Within HSE06 hybrid DFT, tetragonal ScV<sub>2</sub>Ga<sub>4</sub> in #139 is found to have a formation energy from the elements of -0.49 eV/atom.
Within HSE12, cubic MoMnFeAl in #216 (remark: doubtful) is found to have a calculated min. direct gap of 0.251 eV.
Within N12, monoclinic ordered Al<sub>0.5</sub>In<sub>0.5</sub>TaO<sub>4</sub> in #8 is found to have a hole conductivity effective mass (directional harmonic mean) of 3.077 m_e.
CsCl-type iron monosilicide (biaxially strained by +1.5% in the (111) plane) was studied in r2SCAN meta-GGA, where its E<sub>strained</sub> − E<sub>unstrained</sub> equals 5.513 meV per atom and its mean in-plane stress σ<sub>∥</sub> (positive = tensile) equals 5.829 GPa.
Within CAM-B3LYP, monoclinic Mn<sub>2</sub>GeCl<sub>6</sub> in #12 (moments alternating up-down-up-down) is found to have a net magnetization of 0.00 μB per atom.
tetragonal Rh<sub>3</sub>IrAl<sub>4</sub> in #123 was studied in r2SCAN meta-GGA, where its lattice parameter a equals 2.980 Å, its length of lattice vector c equals 11.94 Å, its D<sub>calc</sub> equals 9.537 g/cm³, its average nearest-neighbor distance equals 2.579 Å, its d<sub>min</sub>(Al–first shell) equals 2.575 Å and its maximum first-shell bond length around aluminum equals 2.595 Å.
1T-titanium disulfide in #164 was studied in DFT-LDA, where its volume per atom equals 17.3 Å³ per atom. As measured, it has a volume of 18.96 Å³/atom (diffraction).
hexagonal UAgAl in #194 was studied in DFT-LDA, where its net magnetization equals 0.82 μB per atom.